DFT results

Within DFT (r2SCAN), the (112̄0) surface of SnGe₄C (P3m1) (7.7-Å-thick slab) (remark: doubtful: it includes the strain energy of another functional's geometry) is found to have a surface energy of 0.49 J/m2.
Measurements on AlAs (zincblende, F-43m) find an electron affinity of 3.5 eV (298 K). Within DFT (PBE), the (101̄0) surface of WZ AlAs (14.0-Å-thick slab) is found to have an electron affinity of 3.83 eV.
Within DFT (PBEsol), a neutral Ti vacancy (3-fold site) in Ti8C5 (R-3m) (26-atom cell) is found to have a mean outward shift of the defect site's first shell of neighbours of 0.067 Å and a largest shift of a host atom of 0.069 Å.
Within DFT-LDA, SrMgF₄ (Cmc2₁) (remark: doubtful: it includes the strain energy of another functional's geometry) is found to have a formation energy of -4.09 eV/atom.
Within DFT (PBEsol), KSn4P3O12 (R3c) is found to have a formation energy of -1.92 eV/atom.
As measured, BaSi (Cmcm) has a formation enthalpy of -100 kJ/mol (give or take 0.03, by Knudsen effusion). Within DFT (PBEsol), BaSi (Cmcm) is found to have a formation energy of -0.50 eV/atom.
Within DFT (PBE), AgCuAl₂ (R3m) (remark: doubtful) is found to have a mean Fermi velocity of 8.106 10⁵ m/s.
Within PET-MAD-S 1.6 (machine-learned potential), the (0001) surface of 4H-Ge (P6₃/mmc) (13.4 Å thick hydrogen-passivated film) is found to have a surface energy relative to the bulk and H2 molecules of 0.345 J/m².